Simulation summary

With PET-OMat-S (machine-learned potential), we obtain for ZrTaN2 in P-6m2 a bulk modulus B0 of 293 GPa.
With PBEsol, we obtain for theta-TaN in P-6m2, no. 187 a bulk modulus B0 of 365 GPa. In experiments on it, the bulk modulus is 351 GPa (powder, in situ high-pressure X-ray diffraction).
Calculations on CaC2-I in I4/mmm, no. 139 (pressurized to 15 GPa) with r²SCAN yield a lattice parameter along the a axis of 3.613 Å, a lattice parameter c of 6.171 Å, a D_calc of 2.642 g/cm3, an average distance from each atom to its closest neighbor of 1.651 Å, a minimum first-shell distance around Ca of 2.463 Å and a longest Ca bond length in the first coordination shell of 2.630 Å. Experiment gives CaC2 (I, tetragonal, I4/mmm) at ambient pressure a = 3.89, c = 6.38 Å. Experiment gives CaC2 (tetragonal, I4/mmm) at ambient pressure a density of 2.204 g/cm³ (X-ray).
With r²SCAN, we obtain for Ag an electron-phonon coupling strength λ of 0.140 and a conduction-electron mean free path at 300 K of 49.45 nm. In the lab, it shows an electron–phonon coupling constant of 0.1 (empirical, from tunnelling, Tc and specific heat).
With PBEsol, we obtain for LaAgPb2 in P4/nmm, no. 129 a cell volume per atom of 27 Å³ per atom.
Calculations on Ag2PtCl6 in Fm-3m, no. 225 with WC yield a ΔEf of -0.4 eV atom⁻¹.
Calculations on HfSiC2 in P3m1, no. 156 with rSCAN yield a cell volume per atom of 13 Å³ per atom.
Calculations on BeZnSeTe in P3m1, no. 156 with LDA (remark: without LO-TO splitting) yield a top zone-centre optical mode of 523 1/cm.